{"formula": "HfPtS2Se2", "sg": "Pm", "xc": "r²SCAN", "theoretical band gap [eV]": 0.69}
{"formula": "ordered Na0.5Li0.5NbO3", "sg": "R3", "xc": "GGA-PBE", "volume [Å³ per atom]": 11.8}
{"formula": "1T-SnSe2", "sg": "P-3m1", "case": "sheet, 3 layers", "xc": "vdW-DF-cx", "ionization potential [eV]": 5.99}
{"formula": "chalcopyrite CuGaSe2(110)", "case": "17.7 Å film", "xc": "r²SCAN", "remark": "doubtful: it includes the strain energy of another functional's geometry", "surface energy [J/m²]": 0.43}
{"formula": "t-BaSnF4", "case": "nanosheet, 2 layers", "xc": "HSE06@PBE", "theoretical smallest direct gap [eV]": 4.372}
{"formula": "AgGaO2", "sg": "P3m1", "xc": "MACE-MPA-0 (machine-learned potential)", "elastic constant C11 [GPa]": 82.64, "elastic constant C12 [GPa]": 97.97, "elastic constant C13 [GPa]": 71.59, "elastic constant C33 [GPa]": 203.5, "elastic constant C44 [GPa]": 6.25}
{"formula": "Cu2ZnGeTe4", "sg": "I-4", "case": "under +0.8% of biaxial strain in the (001) plane", "xc": "HSE", "remark": "doubtful", "theoretical widest gap near the Fermi level [eV]": 0.314, "theoretical gap between filled and empty levels [eV]": 0.314}
{"formula": "CdSc2S4", "sg": "I-4", "case": "Zn substituting for Sc (site 2 of 2), 1 in 10", "xc": "GGA-PBE", "lattice constant a [Å]": 5.763, "lattice constant c [Å]": 11.47, "mean distance from the doped site to its 4 nearest neighbours [Å]": 2.364, "change in volume per atom [%]": -1.089}
{"formula": "B2AlP2As", "sg": "P3m1", "case": "(11-20) surface, 7.0 Å film", "xc": "GGA-PBE", "electron affinity [eV]": 4.62}
{"formula": "ordered W0.5Mo0.5Se2", "sg": "P-6m2", "case": "neutral W vacancy (V_W), 24-atom cell", "xc": "LDA", "remark": "doubtful: the moment doesn't fit the electron count, so bands are partly filled on this k-mesh", "theoretical gap between filled and empty levels [eV]": 0.000}
{"formula": "CrAu4(110)", "sg": "I4/m", "case": "4.6 Å film", "xc": "GGA-PBE", "mean distance to the nearest neighbour [Å]": 2.759, "distance between the film's outermost nuclei [Å]": 3.317, "shortest distance between two atoms [Å]": 2.743}
{"formula": "corundum (Al2O3)", "case": "(0001) slab, 8.7 Å film", "xc": "GGA-PBE", "mean distance to the nearest neighbour [Å]": 1.804, "distance between the film's outermost nuclei [Å]": 6.745, "shortest distance between two atoms [Å]": 1.702}
{"formula": "Si2CGe", "sg": "P-4m2", "case": "neutral Ge vacancy (V_Ge), 32-atom cell", "xc": "GGA-PBEsol", "mean outward shift of the defect site's first shell of neighbours [Å]": -0.258, "largest shift of a host atom [Å]": 0.459}
{"formula": "TlSe", "sg": "I4/mcm", "case": "(101) surface, 5.2 Å film", "xc": "LDA", "remark": "doubtful: the cells may differ in a second way, such as a distortion that only some of them made, so their differences needn't come from the stated change", "surface energy [J/m²]": 0.35}
{"formula": "BeZnCdTe3", "sg": "Cc", "xc": "r²SCAN", "static permittivity": 10.2}
{"formula": "V2ClF2Br3", "case": "sheet", "xc": "HSE03", "theoretical band gap [eV]": 2.19}
{"formula": "Sb2SeTe2", "sg": "R3m", "case": "nanosheet, 1 layer", "xc": "LDA", "remark": "doubtful", "ionization potential [eV]": 5.15}
{"formula": "SiS2-type BeBr2", "case": "neutral Br vacancy (V_Br), 30-atom cell", "xc": "r²SCAN+D3(BJ)", "theoretical widest gap near the Fermi level [eV]": 2.240, "theoretical gap between filled and empty levels [eV]": 2.240}
{"formula": "CrFe4(100)", "sg": "C2/m", "case": "17.2 Å film", "xc": "GGA-PBEsol", "net moment [μB per atom]": 1.67}
{"formula": "M'-YTaO4", "sg": "P2/c", "xc": "SevenNet-l3i5 (machine-learned potential)", "volume [Å³ per atom]": 12.7, "expt.": "volume = 12.21 Å³/atom (diffraction)"}
{"formula": "CuZnSTe(11-20)", "sg": "R3m", "case": "3.8 Å film", "xc": "r²SCAN", "mean distance to the nearest neighbour [Å]": 2.254, "distance between the film's outermost nuclei [Å]": 2.384, "shortest distance between two atoms [Å]": 2.179}
{"formula": "Cs2AgAuO2", "sg": "Fmmm", "xc": "PBE+D3(BJ)", "energy of mixing from CsAuO and CsAgO in the I4/mmm structure [meV/atom]": -8.033}
{"formula": "HfMoFe2Sb2", "sg": "R3m", "xc": "GGA-PBEsol", "mean electron mass [electron masses]": 0.42}
{"formula": "HfSeTe", "sg": "P3m1", "case": "nanosheet, 2 layers", "xc": "LDA", "remark": "doubtful", "work function [eV]": 5.01}